Simulation summary

- RbCuTeS3 (P213): r2SCAN+rVV10 formation energy -0.51 eV/atom
- AgTlTe (Pnma, orthorhombic): r2SCAN+rVV10 formation energy -0.24 eV/atom [measured: formation enthalpy -63.59 kJ/mol (298 K, EMF)]
- In$_{5}$CuK$_{4}$Se$_{10}$ (Cc, monoclinic): r2SCAN+rVV10 formation energy -0.95 eV/atom
- GaInSrAs$_{2}$ (P6$_{3}$mc, hexagonal): r2SCAN meta-GGA formation energy -0.77 eV/atom
- SnPbZn$_{10}$ (I4$_{1}$/amd, tetragonal): r2SCAN meta-GGA formation energy 0.08 eV/atom
- ScTiBe10 (P6/mmm): r2SCAN meta-GGA formation energy -0.21 eV/atom
- Be2PoTe (P3m1): r2SCAN+rVV10 formation energy -0.28 eV/atom
- MgYGe (P$\bar{6}$2m, hexagonal): r2SCAN meta-GGA formation energy -0.68 eV/atom
- PrBO$_{3}$ (P2$_{1}$/m, monoclinic): HSE06 hybrid DFT formation energy -3.14 eV/atom
- Ta4W2ReB2 (Cmmm): r2SCAN meta-GGA formation energy -0.53 eV/atom
- Sc2Nb2SnC3 (P63/mmc): DFT (PBEsol) formation energy -0.76 eV/atom
- orthorhombic perovskite VCaO$_{3}$: r2SCAN meta-GGA formation energy -3.02 eV/atom
- In$_{2}$Zn$_{4}$Te$_{5}$ (I4$_{1}$/amd, tetragonal): r2SCAN+rVV10 formation energy -0.41 eV/atom
- FeBiCs$_{4}$O$_{6}$ (Pmmn, orthorhombic): r2SCAN+U formation energy -1.53 eV/atom
- WIr$_{2}$O$_{6}$ (P$\bar{3}$1m, trigonal): r2SCAN+U formation energy -1.29 eV/atom
- SiAs (P21/m): r2SCAN meta-GGA formation energy -0.08 eV/atom
- AlPtGe (F$\bar{4}$3m, cubic): r2SCAN meta-GGA formation energy -0.69 eV/atom
- GeOF2 (C2/c): HSE06 hybrid DFT formation energy -2.07 eV/atom
- Cu$_{2}$LaO$_{4}$ (C2/m, monoclinic): r2SCAN meta-GGA formation energy -1.81 eV/atom
- ZnPd (Cmmm, orthorhombic): r2SCAN meta-GGA formation energy -0.56 eV/atom
- BeCu$_{2}$SiS$_{4}$ (Pmn2$_{1}$, orthorhombic): r2SCAN meta-GGA formation energy -0.71 eV/atom
- 2H-NbLiS$_{2}$: r2SCAN+rVV10 formation energy -1.52 eV/atom
- AlGaNiO$_{4}$ (P4$_{1}$22, tetragonal): r2SCAN+U+rVV10 formation energy -2.40 eV/atom
- SnAu$_{2}$Sc$_{2}$Si (R3m, rhombohedral): r2SCAN meta-GGA formation energy -0.78 eV/atom